Computed values

- rhombohedral In₂Al₃P₂As₃ (R3m, rhombohedral): HSE06+D3(BJ) calculated smallest direct gap 1.662 eV
- hexagonal InSn (P6₃/mmc, hexagonal), ε_biax = -1% in the (112̄0) plane: PBE+D3(BJ) mean in-plane stress, positive in tension -0.363 GPa
- tetragonal Sr₂ZrSnO₆ (P4/mmm, tetragonal): rigid-ion Morse (force field) volume 14.0 Å³/atom
- Mn3NiF8 (P2/m): SevenNet-l3i5 (machine-learned potential) shear modulus (Hill average) 28.08 GPa, Young's modulus (Hill average) 76.12 GPa, Poisson's ratio (Hill average) 0.355, longitudinal speed of sound in a polycrystal 5.637 km/s, transverse speed of sound in a polycrystal 2.671 km/s, elastic Debye temperature 378.6 K
- SiO2 (I4/mmm), +0.5% biaxial strain in the (001) plane: DFT (r2SCAN) volume 17.5 Å³/atom; vs lab value: unstrained SiO2 (P3221): volume 12.56 Å³/atom (298 K, diffraction)
- YLiOSe (P3m1), on the lattice of YLiOTe: PBE0@PBE calculated smallest direct gap 2.739 eV
- monoclinic CuInW₂O₈ (P2, monoclinic), under uniaxial strain of -1% in the [001] direction: WC calculated smallest direct gap 0.746 eV
- rhombohedral CsLiTaNbO₆ (R3m, rhombohedral): MACE-MPA-0 (machine-learned potential) lowest optical phonon at the zone centre (negative if imaginary) 114.0 cm⁻¹
- hexagonal WSiC₂ (P6₃mc, hexagonal), ε_biax = -1% in the (0001) plane: MACE-MPA-0 (machine-learned potential) volume 11.3 Å³/atom
- tetragonal Sr₂TiSnO₆ (I4/m, tetragonal), under uniaxial strain of +3% in the [001] direction: DFT (r2SCAN) calculated smallest direct gap 3.245 eV
- cubic CoHf₃O₄F₆ (Fm3̄m, cubic): PBE+U volume 11.0 Å³/atom
- CdZnS2 (P-4m2), +0.75% biaxial strain in the (001) plane: DFT (PBEsol) strain normal to the (001) plane -1.015 %
- rhombohedral MgCdSnGeO₆ (R3, rhombohedral): DFT (r2SCAN) mean electron mass 0.26 m_e
- Cu (I4/mmm): EAM (force field) volume 11.8 Å³/atom; vs lab value: Cu (Fm-3m): volume 11.81 Å³/atom (diffraction)
- orthorhombic Sn₃Ge₃Si₄ (Imm2, orthorhombic), +3.6% (100) biaxial strain, out-of-plane dimension fixed: GFN1-xTB (tight binding) energy relative to the unstrained cell 30.61 meV/atom, mean in-plane stress, positive in tension 4.872 GPa
- orthorhombic FeNi₂ (Cmmm, orthorhombic), +1.5% (100) biaxial strain, out-of-plane dimension fixed: PET-OMat-S (machine-learned potential) energy relative to the unstrained cell 5.910 meV/atom, mean in-plane stress, positive in tension 5.553 GPa
- monoclinic Pb₄SSeTe₂ (Pm, monoclinic): r2SCAN+rVV10 energy of formation -0.55 eV/atom
- Nb₇Co₆ mu phase: PET-OMat-S (machine-learned potential) volume 14.5 Å³/atom
- příbramite (CuSbSe₂), ε_biax = -1.2% in the (010) plane: PBEsol0 calculated smallest direct gap 1.977 eV
- tetragonal KLaCr₂O₆ (P4/mmm, tetragonal), at 2 GPa: PET-OMat-S (machine-learned potential) lowest optical phonon at the zone centre (negative if imaginary) 105.4 cm⁻¹
- orthorhombic Ag₃Cl₂Br (Immm, orthorhombic): GFN1-xTB (tight binding) transverse speed of sound in a polycrystal 1.139 km/s, elastic Debye temperature 135.9 K
- monoclinic Ir₂PtNiSi₄ (Pm, monoclinic): LAK density of states within about 0.2 eV of the Fermi level 0.152 states/eV per atom
- SnS2 (Pa-3): PET-OMat-S (machine-learned potential) volume 21.8 Å³/atom
- rhombohedral Mn₂OTe (R3̄m, rhombohedral): SCAN largest spin moment on one atom 4.096 μB